At the RPBE level, orthorhombic MgScLuO4 (Aem2) (at 6 GPa) shows a V/N of 11.7 A^3/atom.
At the PET-OMat-S (machine-learned potential) level, trigonal TiSiC2 (P3m1) shows a V/N of 11.9 A^3/atom.
According to PET-OMAD-S (machine-learned potential), rhombohedral ZrRuN2 (R-3m) has a V/N of 10.4 A^3/atom.
According to PET-OMat-S (machine-learned potential), cubic Mn3NiN (Pm-3m) has a V/N of 11.3 A^3/atom.
At the GFN1-xTB (tight binding) level, rhombohedral Co3NiSi4 (R3) shows a V/N of 11.7 A^3/atom.
At the LDA level, CdZn3S3Se (Cm) (-0.8% biaxial strain in the (001) plane) shows a V/N of 20.4 A^3/atom.
According to MACE-MPA-0 (machine-learned potential), Ba2ZrPbO6 (I4/m) (+1.6% biaxial strain in the (001) plane) has a V/N of 16.2 A^3/atom.
At the r2SCAN level, monoclinic ZrTiO4 (P21) shows a V/N of 10.7 A^3/atom.
According to PET-OMat-S+D3(BJ) (machine-learned potential), trigonal In4Se3S (P3m1) (+2.4% biaxial strain parallel to (0001)) has a V/N of 29.4 A^3/atom.
At the PBEsol level, Cd5S3Se2 (I-4m2) shows a V/N of 26.1 A^3/atom.
According to SevenNet-0 (machine-learned potential), antifluorite Li2O (at 4.5 GPa) has a V/N of 8.0 A^3/atom. When Li2O (Fm-3m) at ambient pressure is measured, the volume is 8.18 Å³/atom (diffraction).
According to PBE, KCoO2 (I-42d) has a V/N of 15.1 A^3/atom. When KCoO2 (P4/nmm) is measured, the volume is 14.36 Å³/atom (diffraction).
At the PBEsol level, rhombohedral Ga2Al3PSb4 (R3m) (-1% biaxial strain parallel to (0001)) shows a V/N of 26.7 A^3/atom.
According to r2SCAN, cubic LaTiO3 has a V/N of 12.2 A^3/atom. When it is measured, the volume is 12.05 Å³/atom (diffraction).
At the LDA level, Mg3ZnO4 (Pm-3m) (+1.6% biaxial strain in the (001) plane) shows a V/N of 9.5 A^3/atom.
At the PET-MAD-S 1.6 (machine-learned potential) level, Hf2WTiO8 (C2/m) (+0.8% biaxial strain in the (010) plane) shows a V/N of 11.9 A^3/atom.
According to PBE+D3(BJ), tetragonal MgSnO2 (P4mm) (at 4 GPa) has a V/N of 15.3 A^3/atom.
According to PBEsol, monoclinic WMo3 (P2/m) has a V/N of 15.5 A^3/atom.
According to Stillinger-Weber (force field), Cd2ZnTe3 (P3m1) has a V/N of 31.9 A^3/atom.
At the PET-OMAD-S (machine-learned potential) level, monoclinic Sn5SbAs6 (Cm) (-1% biaxial strain parallel to (100)) shows a V/N of 24.3 A^3/atom.
At the PBEsol level, Ge3C (P-4m2) (+2.4% biaxial strain in the (110) plane) shows a V/N of 17.3 A^3/atom.
According to PBE, orthorhombic Ga2AlP3 (C222) (+3% biaxial strain parallel to (010)) has a V/N of 21.5 A^3/atom.
At the r2SCAN level, rhombohedral Pb2SSe (R-3m) (initial space group R-3m) shows a V/N of 28.0 A^3/atom.
According to PBEsol, trigonal WMoC (P3m1) has a V/N of 12.3 A^3/atom.
At the RPBE level, orthorhombic InAlAsBi (Pmm2) (-1% biaxial strain parallel to (100)) shows a V/N of 31.5 A^3/atom.
According to PBEsol, trigonal Al5InP6 (P31m) has a V/N of 21.2 A^3/atom.
According to LDA, MgZn3O4 (P3m1) (+2% biaxial strain in the (0001) plane) has a V/N of 11.8 A^3/atom.
According to PET-OMat-S (machine-learned potential), tetragonal CuSiP2 (I-42d) (+1.2% biaxial strain parallel to (001)) has a V/N of 18.2 A^3/atom.
At the MACE-MPA-0 (machine-learned potential) level, monoclinic HfO2 (P21/c) shows a V/N of 11.8 A^3/atom. Experiment gives it a volume of 11.53 Å³/atom (diffraction).
At the SevenNet-0 (machine-learned potential) level, triclinic Zn4Sn2SiGeN8 (P1) (-3% biaxial strain parallel to (001)) shows a V/N of 12.2 A^3/atom.
According to PET-OMat-S (machine-learned potential), monoclinic Sb2Ga2PAs3 (Pm) has a V/N of 28.2 A^3/atom.
According to MEAM (force field), monoclinic Mn2CoNi (P2/m) (+1.2% biaxial strain parallel to (001)) has a V/N of 11.8 A^3/atom.